ZrO₂ (Pca2₁), biaxial ε∥ = -0.5%, (001) plane by PBEsol → frequency of the lowest Γ-point optical mode (negative values denote imaginary frequencies) 125.0 cm-1
collinsite (Ca₂MgH₄P₂O₁₀), biaxial ε∥ = +2%, (001) plane by PBEsol (remark: doubtful) → harmonic mean of the directional hole effective masses 3.106 m_0
fcc Ir (Fm-3m) by r²SCAN+rVV10 → bulk modulus B 388 GPa; vs measured: bulk modulus 363 GPa
L12 Fe3Ni (Pm-3m) by MACE-MPA-0 (machine-learned potential) → bulk modulus B 131 GPa
SnSi₃O₈ (C2) by MACE-MPA-0+D3(BJ) (machine-learned potential) (remark: without LO-TO splitting) → top zone-centre optical mode 1123 cm-1
gamma-MgH₂ by PET-OMat-S (machine-learned potential) → total energy with respect to the rutile-type structure 2.14 meV per atom
MoSe₂, nanosheet by rev-vdW-DF2 → IP 5.45 eV
Ruddlesden-Popper Ba2PbO4 (I4/mmm), at 15 GPa by HSE06@PBE → calculated band-gap energy 2.76 eV; vs measured: Ba2PbO4 (I4/mmm) at ambient pressure: band gap 1.45 eV (powder, diffuse reflectance)
Zr₃ScN (Pm-3m), at 1.5 gigapascals by PBE → DOS near EF (about ±0.2 eV) 0.890 states/eV per atom
TaNbO₅ (Pm), +2% uniaxial deformation along [001], cell otherwise fixed by LDA (remark: doubtful) → average nearest-neighbor distance 1.897 Å, d_min(O–first shell) 1.849 Å
Mg3Cd3P4 (P-42m) by LDA → calculated direct band gap 0.289 eV
Ga2BP3 (Cc) by LDA → bulk modulus B 111 GPa